K$_5$Cu$_{10}$Mg$_2$Sb$_4$Se$_2$F$_7$ in I4/mmm was studied in DFT (r2SCAN), where its magnetization M equals 0.00 μB per atom. MgScCrS$_4$ in Imma was studied in hybrid DFT (HSE06), where its theoretical E$_g$ equals 2.52 eV. Within G0W0 from r2SCAN, tungsten sulfoselenide in P6$_3$mc (start: r²SCAN) is found to have a lowest direct r2SCAN+G0W0 bandgap of 2.24 eV and a G₀W₀/r²SCAN gap difference E$_g$(direct) − E$_g$(fundamental) of 1.07 eV. As measured, WSeS (alloy, P63/mmc) has an optical gap of 1.77 eV (1 layer, micro-photoluminescence peak). Zn$_3$Al$_2$Sn$_3$N$_8$ in Pc was studied in r2SCAN+rVV10, where its magnetization M equals 0.00 μB per atom. Ni$_3$In$_2$Sb in P6/mmm was studied in DFT (r2SCAN), where its mean atomic volume equals 17.0 A^3/atom. Sr7EuMg8O16 in Pm was studied in r2SCAN0 (remark: the magnetic order is undecided), where its magnetization M equals 0.22 μB per atom. Within DFT (r2SCAN), Ni3Pt6AuB in Cmcm is found to have a magnetization M of 0.00 μB per atom. Within G0W0 with spin-orbit coupling, Sn$_2$W$_8$Se$_{11}$S$_{12}$ in P$\bar{3}$ is found to have a theoretical E$_g$ of 0.77 eV.